ZnBeSe2 (Pna2_1)
functional: HSE06
calculated direct band gap: 3.70 eV

BaSrCuScO3Te (P4/nmm)
functional: HSE06+D3
calculated direct band gap: 2.37 eV
calculated band-gap energy (incl. SOC): 2.15 eV
density: 6.13 g cm⁻³
formation energy with respect to competing phases: -4 meV atom⁻¹

Be4As2O (R-3)
functional: HSE06
calculated direct band gap: 2.38 eV
calculated band-gap energy (incl. SOC): 2.38 eV

H6Si2C2O3 (C2)
functional: HSE06
calculated direct band gap: 7.18 eV

Na3Ga3WO6(AsO4)2 (P321)
functional: HSE06
calculated direct band gap: 4.87 eV

CaAs2O4 (P4_2/mbc)
functional: HSE06
calculated direct band gap: 3.67 eV

LuBiO4 (C2/c)
functional: HSE06+D3
calculated direct band gap: 2.43 eV
calculated band-gap energy (incl. SOC): 2.39 eV
density: 10.03 g cm⁻³
formation energy with respect to competing phases: 6 meV atom⁻¹

chalcopyrite cadmium silicon arsenide (I-42d)
functional: HSE06
calculated direct band gap: 1.43 eV
calculated band-gap energy (incl. SOC): 1.38 eV
density: 5.03 g cm⁻³
formation energy with respect to competing phases: -42 meV atom⁻¹
experiment: band gap = 1.55 eV (chalcopyrite, 298 K, direct), band gap = 1.55 eV, density = 5.12 g/cm³ (chalcopyrite, X-ray density, X-ray diffraction)

Ba4Sb2O (Pcca)
functional: SCAN
calculated direct band gap: 0.67 eV

lanthanum nitride (LaN) (P4/nmm)
functional: HSE06
calculated direct band gap: 0.71 eV
calculated band-gap energy (incl. SOC): 0.58 eV

Cs4NiAs2 (R-3m)
functional: r²SCAN
calculated direct band gap: 1.01 eV

tungsten difluoride dioxide (WO2F2) (R3c)
functional: HSE06
calculated direct band gap: 5.07 eV

RbYS2 (R-3m)
functional: r2SCAN+rVV10
calculated direct band gap: 3.32 eV
calculated band-gap energy (incl. SOC): 2.62 eV
experiment: RbYS2 (R-3m): band gap = 4.04 eV (doped, band edge in photoluminescence excitation)

MgCd2ZnO4 (Imma)
functional: r2SCANh
calculated direct band gap: 1.82 eV
calculated band-gap energy (incl. SOC): 1.82 eV
density: 7.04 g cm⁻³
formation energy with respect to competing phases: 78 meV atom⁻¹

cesium tetrafluoroargentate(III) (CsAgF4) (Cmc2_1)
functional: HSE06
calculated direct band gap: 3.91 eV
calculated band-gap energy (incl. SOC): 3.88 eV

CuSn2(AsO4)3 (Cc)
functional: HSE06
calculated direct band gap: 1.56 eV
calculated band-gap energy (incl. SOC): 1.51 eV

Cs2LaSmS4 (Pmma)
functional: HSE06
remark: 4f levels left out
calculated direct band gap: 3.25 eV
calculated band-gap energy (incl. SOC): 3.19 eV

Na2ZrO3 (C2/m)
functional: HSE06
calculated direct band gap: 6.13 eV
calculated band-gap energy (incl. SOC): 6.10 eV

IrCu3H6 (Im-3m)
functional: r2SCAN+rVV10
calculated direct band gap: 0.34 eV

SmZnAsO (P4/nmm)
functional: HSE06
remark: 4f levels left out
calculated direct band gap: 1.77 eV
experiment: band gap = 1.9 eV (optical)

In32Sn7TeS32 (P1)
functional: HSEsol
calculated direct band gap: 0.95 eV
calculated band-gap energy (incl. SOC): 0.71 eV
density: 4.93 g cm⁻³
formation energy with respect to competing phases: 25 meV atom⁻¹

GdSeI (Pmmn)
functional: HSE06
calculated direct band gap: 3.11 eV

CsCuHfSe3 (P2_1/m)
functional: HSE06
calculated direct band gap: 1.29 eV
calculated band-gap energy (incl. SOC): 1.23 eV
density: 6.05 g cm⁻³
formation energy with respect to competing phases: -18 meV atom⁻¹
experiment: CsCuHfSe3 (Cmcm): band gap = 1.2 eV (powder, diffuse reflectance)

Th2TeSe3 (Pmn2_1)
functional: HSE06
calculated direct band gap: 0.64 eV
calculated band-gap energy (incl. SOC): 0.37 eV